| Crystal | Symmetry | System | lab value | Theory | Remark | Result |
|---|---|---|---|---|---|---|
| hafnium tantalum selenide HfTaSe4 | C2/m, No. 12 | - | - | r2SCAN+rVV10 | - | mean atomic volume 23 Å3/atom |
| scandium niobium germanide ScNbGe | I4/mmm, No. 139 | - | - | r2SCAN | - | bulk modulus 119 GPa |
| platinum silver antimonide Pt7AgSb2 | I4/mmm, No. 139 | - | - | r2SCAN | - | E_f -0.2 eV/atom |
| zirconium copper antimonide Zr2CuSb3 | P-4m2, No. 115 | wavelength: 830, thickness: 10 | - | r2SCAN+rVV10, from the optical spectrum | - | intraband plasma frequency 3.62 eV |
| In2Te2Se | Cc, No. 9 | - | - | r2SCAN | - | a-axis lattice thermal conductivity at 300 K (r2SCAN, phonon BTE) 1.97 W/m-K; κ_ph(300 K) parallel to b from the Peierls–Boltzmann equation at the r²SCAN level 1.38 W/m-K; c-axis lattice thermal conductivity at 300 K from the Boltzmann transport equation with r2SCAN 2.11 W/m-K; mean free path above which phonons carry half of the heat at 300 K (Boltzmann transport, r²SCAN) 54.6 nm; κ_L (avg., isotopically pure, 300 K, r2SCAN-BTE) 1.78 W/m-K; r2SCAN BTE 4ph share of heat-carrying phonon scattering at T = 300 K 20.0 % |
| intermetallic Nb3Ga2 | P4/mbm, No. 127 | - | - | r2SCAN | - | room-temperature resistivity 19 uOhm cm |
| Rb2Cd3In | Pmma | - | - | r2SCAN | - | transport spin polarization (negative if minority spins dominate) 0.00 %; smallest principal value of the plasma frequency tensor 2.90 eV; largest plasma energy ħω_p along any direction 3.66 eV; resistivity–mean free path product 30.2 10⁻¹⁶ Ω m²; best-axis ρλ product 22.9 10⁻¹⁶ Ω m²; ρ × λ (worst-case axis) 36.8 10⁻¹⁶ Ω m² |
| hafnium carbide Hf6C | R-3, No. 148 | spin-orbit: if heavy | - | Ziman's formula (on r2SCAN's electron-phonon coupling, with PBEsol's spin-orbit correction) | - | r2SCAN phonon-limited temperature coefficient of resistivity α at 300 K with any correction for spin-orbit coupling 0.360 % per K |
| Mg2Ge3O8 | P4332, No. 212 | - | - | r2SCAN | - | electron effective mass in the lightest direction 0.36 mₑ; electron effective mass in the heaviest direction 0.36 mₑ; vertical energy gap from the conduction band edge to the next band up 2.01 eV; smallest vertical gap to the next band up among states near the conduction band edge 1.91 eV; magnitude of the exchange splitting of the conduction band edge 0.00 eV; m_h* along the lightest direction 22.42 mₑ |
| Ba3In2Te2S4 | Imm2 | temperature: 900, bands: hse06, carriers: holes, doping: 19 | - | AMSET without the carriers' screening of phonons (r2SCAN's bands fitted to HSE06's, with spin-orbit coupling) | - | μ_h (AMSET, 900 K) 2 cm²/Vs; AMSET-calculated p-type mobility at 900 K along the axis with the second-highest mobility 1 cm²/Vs; relative contribution of polar optical phonons to hole scattering in the pure crystal at 900 K 97 %; polar optical phonon scattering rate of holes in the pure crystal at 900 K 931.1 per ps; AMSET-calculated mobility at 900 K for a hole concentration of 10¹⁹ cm⁻³ 2 cm²/Vs; electrical conductivity σ computed with AMSET for 10¹⁹ cm⁻³ hole doping at 900 K 3 S/cm |
| ordered Mg0.5Cd0.5Se | Pna21, No. 33 | - | - | r2SCAN | - | E_f -1.1 eV/atom |
| calcium niobium oxide CaNb3O6 | Immm, No. 71 | - | - | HSE06 | - | calculated band gap 0.5 eV |
| NaAlP2S6 | P-31c | - | - | r2SCAN | - | E_f -0.7 eV/atom |
| laitakarite (Bi4Se3) | - | - | volume 30.08 Å³/atom (diffraction) | optB86b-vdW | - | mean atomic volume 31 Å3/atom |
| Ta4BS5 | C2/m, No. 12 | - | - | r2SCAN | - | 555 nm reflectivity contrast between light polarizations 6 points |
| ordered CdTe0.8S0.2 | R3m, No. 160 | - | - | derived from AMSET without the carriers' screening of phonons (r2SCAN's bands fitted to HSE06's, with spin-orbit coupling), and from the phonons' Boltzmann equation (r2SCAN+rVV10) | - | figure of merit zT at 900 K and optimal hole doping, with κ_l scaled from its 300 K value 0.456 |
| potassium lead oxide K2PbO2 | P-1, No. 2 | - | - | Kwant, on bands from HSE06 with spin-orbit coupling | or more | zero-bias specific tunnel resistance 5 log₁₀ of Ω cm² |
| iridium antimonide IrSb2 | P21/c, No. 14 | - | - | HSE06 | - | largest principal value of the lattice thermal conductivity tensor at 300 K (HSE06, phonon BTE) 23.74 W/m-K |
| ordered InSe0.75S0.25 | P63mc, No. 186 | - | - | HSE06 | - | calculated smallest valence-to-conduction band separation at the same k-point 1.36 eV |
| CuAg8 | I4/mmm | - | - | r2SCAN, quasi-harmonic to first order | - | α_V/3 at 300 K (r2SCAN) 19.9 ppm/°C; average Grüneisen parameter at 300 K (r2SCAN) 2.57; thermal pressure coefficient αK_T at 300 K calculated with r²SCAN 6.25 MPa/K |
| infinite-layer SrFeO2 | - | - | - | r2SCAN | - | bulk modulus 119 GPa |
| RbAgPS3 | C2/m, No. 12 | (110) surface | - | r2SCAN | - | ionization potential (IP) 5.1 eV |
| strontium titanium oxide Sr5Ti5O13 | P4/m, No. 83 | double counting: fixed, bands: r2scan, kelvin: 600 | - | r2SCAN+DMFT at 600 K with a fixed double counting | with mostly assumed scattering | electronic contribution to the thermal conductivity of the paramagnetic phase at 600 K (DMFT) 4.2 W/m-K |
| Cs2Ga6Ge3Te14 | P-3m1 | (20-21) surface | - | r2SCAN+rVV10 | - | surface energy per unit area 0.4 J/m^2 |
| Sn2TeS | P21/m | (20-1) surface | - | r2SCAN | - | surface energy per unit area 0.2 J/m^2 |
| Heusler Co2ZrSn | - | (111) surface | - | r2SCAN | - | surface energy per unit area 2.2 J/m^2 |
| scandium chromium chloride ScCrCl6 | P-31c, No. 163 | - | - | r2SCAN+U+rVV10 | - | density ρ 2.68 g/cm3; energy above the convex hull of competing phases 10 meV atom⁻¹ |
| barium calcium zirconium oxide BaCaZr2O6 | Imm2, No. 44 | - | - | r2SCAN+rVV10 | - | E_f -3.6 eV/atom |
| titanium tungsten molybdenum boride Ti3WMo2B4 | Amm2, No. 38 | element: B | - | a learned potential, harmonic, on a structure that the potential relaxed and DFT didn't | - | lowest Γ-point optical phonon frequency from a machine-learned potential (negative if imaginary) 179 cm^-1; MLIP highest zone-center phonon frequency without the non-analytical correction 684 cm^-1; lowest phonon frequency at cell-doubling wavevectors from a machine-learning potential (negative if imaginary) 107 cm^-1; imaginary soft-mode frequency from an ML potential (most negative value, 0 if none) 0 cm^-1; highest phonon frequency from a machine-learned interatomic potential 684 cm^-1; average vibrational frequency calculated with a machine-learned force field 372 cm^-1 |
| PbNb5Se8 | C2/m | - | - | r2SCAN | - | density ρ 7.31 g/cm3; energy above the convex hull of competing phases 87 meV atom⁻¹; cohesive energy 4.84 eV/atom; density of states at the Fermi level 0.33 per eV per atom |
| cesium mercury bromide Cs2HgBr4 | P21/c, No. 14 | - | - | r2SCAN | - | magnetic moment per atom 0.0 μB/atom |
| terbium ruthenium telluride Tb5Ru2Te2 | Cmce, No. 64 | - | - | r2SCAN | 4f moments left out | magnetic moment per atom 0.0 μB/atom |